Computed values

| Compound | Symmetry | Case | Method | Remark | Result | measured |
|---|---|---|---|---|---|---|
| Ni5 Pd2 | C2/m | - | revPBE | - | magnetic moment 0.6 μB/atom | - |
| α-germanium telluride | R3m | (11-20)-oriented surface, 16.6 Å thick film | PBEsol | - | E_vac − E_CBM 4.1 eV | GeTe (R3m): electron affinity = 4.2 eV (2e+20 carriers per cm³, from Al-Al2O3-GeTe junction, tunnelling) |
| L12 MnPt3 | Pm-3m | (111) surface, 8.9 Å film | r2SCAN | doubtful | near-Fermi-level density of states (DOS, window half-width ≈ 0.2 eV) 0.827 states/eV per atom; spin polarization around the Fermi energy -9.21 % | - |
| LiPd2Sn | Fm-3m | Cu substituting for Pd, 1 in 16 | r2SCAN | - | substitution energy 1.1 eV | - |
| Al1 Cu1 | P-1 | lead-on-aluminum substitution (next to 5 Al and 6 Cu), sublattice concentration 1/15 | PBEsol | - | a-axis lattice constant 4.082 Å; b 6.387 Å; c 6.365 Å; ⟨d_NN⟩ (dopant site, 11-fold coordination) 2.858 Å; atomic volume change ΔΩ/Ω_0 2.917 % | - |
| C1 N2 Nb1 Ta2 | Amm2 | (010)-oriented surface, 13.7 Å thick film | r2SCAN | - | average nearest-neighbor distance 2.064 Å; geometric slab thickness excluding atomic radii 12.87 Å; smallest interatomic separation 1.962 Å | - |
| platinum | - | neutral interstitial hydrogen atom, 27-atom host supercell, chemical potentials taken from the elemental phases | PBE | - | energy of formation 0.6 eV | - |
| Ag2 Cd3 Hg10 Te15 | C2 | middle pair | r2SCAN | doubtful | binding energy E_b of the defect pair (negative for attraction) 0.100 eV | - |
| Co4 Fe1 | C2/m | (001)-oriented surface, 5.3 Å thick film | PBEsol | - | work function φ 4.6 eV | - |
| α-WB | I41/amd | (110) surface, 4.4 Å film | r2SCAN | - | near-Fermi-level density of states (DOS, window half-width ≈ 0.4 eV) 0.412 states/eV per atom | - |
| CoF2 | P42/mnm | (001) surface, 8.0 Å film | PBE+U | - | magnetic moment 1.0 μB/atom | - |
| Fe2 Si2 Y1 | I4/mmm | (100)-oriented surface, 3.9 Å thick film | PBE | doubtful | near-Fermi-level density of states (DOS, window half-width ≈ 0.2 eV) 1.388 states/eV per atom | - |
| PZT 50/50 | I4mm | - | PBE | - | ΔH_f -2.4 eV atom⁻¹ | - |
| Ag3 Cu3 Sn2 | Pmm2 | palladium-on-silver substitution (site 2 of 2), 1 in every 12, with -0.75% equibiaxial strain parallel to (100) in the ordered crystal's frame | r2SCAN | - | near-Fermi-level density of states (DOS, window half-width ≈ 0.4 eV) 0.248 states/eV per atom | - |
| Al3 Hf2 | Fdd2 | - | LDA | - | near-Fermi-level density of states (DOS, window half-width ≈ 0.2 eV) 0.527 states/eV per atom | - |
| Al1 O4 Sc1 Zn1 | R3m | neutral aluminum vacancy defect, 28-site supercell | PBEsol | - | mean outward relaxation of the nearest neighbours around the defect 0.260 Å; max. displacement of host atoms 0.850 Å | - |
| titanium dioxide | Pnma | (010)-oriented surface, 5.5 Å thick film | LDA | - | valence band maximum below the vacuum level 8.1 eV | TiO2 (phase not stated): ionisation energy = 7.3 eV |
| Al2 In1 O6 Sc1 | P21/c | (010)-oriented surface, 7.7 Å thick film | HSE06 | - | calculated minimum direct band gap 4.010 eV | - |
| C15 LaRu2 | - | - | LDA | - | a-axis lattice constant 7.549 Å | a = 7.702 Å (cubic Laves phase, MgCu2 type) |
| Ge2 Mo1 Si4 W2 | C2/m | (010)-oriented surface, 6.9 Å thick film | PBEsol | - | near-Fermi-level density of states (DOS, window half-width ≈ 0.2 eV) 0.715 states/eV per atom | - |
| Hf2 S3 Se3 Zr1 | Cm | isolated sheet, 1L nanosheet | vdW-DF-C09 | - | cleavage energy E_cl 0.4 J/m² | - |
| C3 N1 Nb4 | Pm-3m | - | PBEsol | doubtful: it includes the strain energy of another functional's geometry | E_mix (ref. NbC and NbN, both Fm-3m) -18.06 meV/atom | - |
| beta-Sn3N4 | P63/m | (0001) surface, 8.6 Å film | r2SCAN | - | valence band maximum below the vacuum level 5.9 eV | Sn3N4 (Fd-3m): ionisation energy = 5.9 eV (film) |
| tungsten mononitride | P63mc | (10-10)-oriented surface, 5.1 Å thick film | PET-OMat-S (machine-learned potential) | - | γ_surf 0.9 J/m² | - |